Calculated properties

Within RPBE, Sn2NiCu5 (Amm2, #38) (remark: doubtful: it includes the strain energy of another functional's geometry) is found to have an energy of formation of 0.03 eV/atom.

Within rigid-ion Morse (force field), BaSrTi2O6 (BST50) (R3m, #160) (remark: doubtful) is found to have a lowest optical phonon at the zone centre (negative if imaginary) of 131.5 cm⁻¹.

TiVSi (F-43m, #216) was studied in SevenNet-l3i5 (machine-learned potential), where its lowest optical phonon at the zone centre (negative if imaginary) equals 166.3 cm⁻¹.

ordered InP0.6As0.4 (R3m, #160) was studied in PBEsol, where its lattice constant a equals 4.213 Å, its lattice constant c equals 51.61 Å, its density equals 5.129 g/cm³, its mean distance to the nearest neighbour equals 2.562 Å, its shortest distance from As to its first shell of neighbours equals 2.605 Å and its longest distance from As to its first shell of neighbours equals 2.631 Å.

zinc-blende gallium phosphide (F-43m, #216) was studied in LDA, where its volume equals 19.7 Å³/atom. Experimentally, it has a volume of 20.24 Å³/atom (diffraction).

Within PBE, Ru4GeSi3 (R3) (-1.2% uniaxial strain along [0001]) is found to have a theoretical band gap of 0.18 eV.

Within AM05, ScTaB2 (Pmn21) is found to have a density of states within about 0.2 eV of the Fermi level of 0.508 states/eV per atom.

Within PBEsol, GaScY2N4 (R-3m, #166) (remark: without LO-TO splitting) is found to have a top optical phonon of 598 cm-1.

Within r²SCAN, SrBa2F6 (P-3m1) is found to have an elastic constant C33 of 103.3 GPa, an elastic constant C44 of 28.56 GPa, a Poisson's ratio (Hill average) of 0.314, a longitudinal speed of sound in a polycrystal of 4.615 km/s, a transverse speed of sound in a polycrystal of 2.401 km/s and an elastic Debye temperature of 301.9 K.

A freestanding sheet of TaCrTe4 was studied in r²SCAN, where its density of states within about 0.2 eV of the Fermi level equals 0.219 states/eV per atom, its spin polarisation near the Fermi level equals -46.60 % and its largest spin moment on one atom equals 3.000 μB.

Within PET-OMat-S (machine-learned potential), TiTaAg2 (P2/m) is found to have a bulk modulus of 124 GPa.

γ-titanium monohydride (P42/mmc, #131) was studied in PBE, where its lattice constant a equals 2.949 Å, its lattice constant c equals 4.597 Å, its density equals 4.061 g/cm³ and its mean distance to the nearest neighbour equals 1.869 Å.